Simulation summary

crystal  space group  system  functional  remark  result  expt.
trigonal InAu3  P-3m1  -  DFT-PBEsol  doubtful  Fermi velocity averaged over the Fermi surface 8.249 10⁵ m/s  -
rhombohedral CoIr  R-3m  +1.6% uniaxial strain along [11-20]  DFT-PBE  not the ground state  unit cell dimension c 12.59 angstrom; density ρ 16.01 g/cc; mean nearest-neighbor separation 2.605 angstrom; shortest Co–X distance (X in the first shell) 2.605 angstrom; longest Co–X distance (X = first-shell neighbor) 2.706 angstrom; mean strain normal to the load axis -0.382 %  -
rhombohedral SnMgCSe  R3m  -  MACE-MPA-0 (machine-learned potential)  -  compression modulus 54 GPa  -
tetragonal LaGe2TaO8  I-4m2  -  B3LYP  -  calculated band-gap energy 4.93 eV  -
monoclinic Al5CuRh2  Pm  -  DFT-PBE  -  electronic DOS in a window of about ±0.2 eV centered on the Fermi energy 0.270 states/eV per atom  -
VCoSi  Pnma  -3% biaxial strain in the (001) plane  PET-OMAD-S (machine-learned potential)  -  average volume per atom 11.2 Å^3/atom  unstrained VCoSi (Pnma): volume 12.23 Å³/atom (293 K, diffraction)
hexagonal WPCl  P-6m2  at 0.5 GPa  DFT (LDA)  -  average volume per atom 16.3 Å^3/atom  -
CsRbHfF6  P3m1  -  DFT-PBE  -  lattice parameter along the a axis 6.387 angstrom; unit cell dimension c 5.071 angstrom; density ρ 4.735 g/cc; mean nearest-neighbor separation 2.257 angstrom; shortest F–X distance (X in the first shell) 2.017 angstrom; longest F–X distance (X = first-shell neighbor) 2.022 angstrom  -
tetragonal IrScSi3  I4mm  -  DFT-PBE  -  compression modulus 130 GPa  -
tetragonal NiPdGe  P4/nmm  -  DFT-PBEsol  -  average volume per atom 13.3 Å^3/atom  -
YSc2In2N5  Imm2  -2% biaxial strain in the (001) plane  DFT-r2SCAN  -  hole effective mass (harmonic mean over directions) 0.432 mₑ; strain-induced change in total energy 13.22 meV per atom; mean in-plane stress (negative in compression) -8.637 GPa  -
Sb2SSeTe  -  free-standing 2D crystal, +4.5% biaxial strain in its plane  DFT (LDA)  doubtful  ionization potential 5.42 eV  -
CsCl-type AlNi  -  +3.6% uniaxial strain along [001], other dimensions held  DFT-PBEsol  -  electronic DOS in a window of about ±0.2 eV centered on the Fermi energy 0.424 states/eV per atom; Fermi velocity averaged over the Fermi surface 6.908 10⁵ m/s; strain-induced change in total energy 10.35 meV per atom; uniaxial stress (tension positive) 7.393 GPa  -
CoNi3  R-3m  -  DFT-PBEsol  -  lattice parameter along the a axis 2.445 angstrom; unit cell dimension c 24.06 angstrom; density ρ 9.397 g/cc; mean nearest-neighbor separation 2.442 angstrom; shortest Ni–X distance (X in the first shell) 2.441 angstrom; longest Ni–X distance (X = first-shell neighbor) 2.464 angstrom  -
NaAlTe2  I4/mcm  -  DFT-PBEsol  -  elastic stiffness constant C33 78.77 GPa; elastic stiffness constant C44 12.81 GPa; Hill-averaged Poisson ratio 0.343  -
tetragonal VWSi4  I41/amd  -  MACE-MPA-0 (machine-learned potential)  -  frequency of the lowest Γ-point optical mode (negative values denote imaginary frequencies) 121.6 1/cm  -